According to HSE06, a (110) slab of IrZrHf2N in Cmcm (6.2 Å film) has a work function of 2.94 eV. According to r2SCAN, a neutral missing Te atom (VTe) (site 2 of 2) in La4Te3S in R-3m (32-atom cell, from the pure elements) has a defect formation energy of 4.28 eV. At the GAM level, a (100) slab of NiBaO2 in Cmcm (8.4 Å film) (remark: doubtful: it includes the strain energy of another functional's geometry) shows a surface energy of 1.18 J/m². At the EAM (force field) level, Al3Cu4W in P4/mmm (remark: doubtful: it relaxed to a cell whose proportions differ from the given one's by over 8%) shows a lowest optical phonon at the zone centre (negative if imaginary) of 59.84 cm⁻¹. According to WC, Hf substituting for Zr (HfZr) (14-fold site) in Mo4Zr9O3 in P63/mmc (1 in 18) has a density of states within about 0.4 eV of the Fermi level of 0.699 states/eV per atom. According to PET-MAD-S 1.6+D3(BJ) (machine-learned potential), W2S3Te in R3m has a bulk modulus of 57 GPa. According to BEEF-vdW, P substituting for S (PS) (next to 3 Ba, 1 Ca and 2 Sr) in CaSrBa2S4 in P2/m (1 in 16) has a net spin moment of the cell of 0.993 μB. According to SevenNet-l3i5 (machine-learned potential), Au4Ti in I4/m has a bulk modulus of 139 GPa. At the PBEsol level, a (11-20) slab of RuO3 in P6322 (11.8 Å film) shows a surface energy of 0.76 J/m². According to HSE06, Sn2Si5C in I-4 has a calculated band gap of 0.88 eV. According to r2SCAN, the (110) surface of In2GeSTe2 in I4mm (11.8 Å film) (remark: doubtful) has a work function of 4.18 eV. According to r2SCAN, Ta4Mo2ZnGa3 in Amm2 has a density of 12.43 g/cm³, a mean distance to the nearest neighbour of 2.522 Å, a lattice constant a of 3.504 Å, a lattice constant b of 9.553 Å, a lattice constant c of 9.498 Å and a mean distance from Ga to its 9 nearest neighbours of 2.634 Å. According to HISS, a sheet of Zr2TiS6 in C2/m (1 layer) has a calculated band gap of 1.92 eV. According to LDA, MoWS2Te2 in Pm has a volume of 20.3 Å³ per atom. At the MN15 level, Li2O in Pnma shows a calculated widest gap near the Fermi level of 9.312 eV and a calculated gap between filled and empty levels of 9.312 eV. As measured, Li2O (Fm-3m) has a band gap of 8.0 eV. At the rVV10 level, Cu2Pt3Ti in P2/m shows a density of states within about 0.4 eV of the Fermi level of 0.418 states/eV per atom. According to r2SCAN, the (001) surface of CaRu4Ge6 in I-42m (9.1 Å film) (remark: doubtful: it includes the strain energy of another functional's geometry) has a surface energy of 1.64 J/m². At the HSE06 level, Sc2NbZn in P4/mmm shows a density of states within about 0.2 eV of the Fermi level of 0.548 states/eV per atom and a mean Fermi velocity of 4.380 10⁵ m/s. At the r2SCAN+rVV10 level, Bi2PbTe2Se2 in P2/m shows a mean electron mass of 0.25 electron masses. According to HSE06, Ag2SnTe3 in Fdd2 has a calculated smallest direct gap of 0.212 eV. According to HSEsol, Li substituting for Mg (LiMg) in RhRuZrMg in P4mm (1 in 8) has a density of states within about 0.4 eV of the Fermi level of 0.339 states/eV per atom. According to vdW-DF3-opt2, Ta4TiPt3 in Cmmm (remark: doubtful: it includes the strain energy of another functional's geometry) has an energy of formation of -0.52 eV per atom. According to PBEsol, a (010) slab of NiSrF4 in Cmc21 (14.3 Å film) (remark: not the ground state) has an electron affinity of 4.76 eV. At the HISS level, a (11-20) slab of LuTeH in P-6m2 (7.7 Å film) shows a calculated smallest direct gap of 2.452 eV.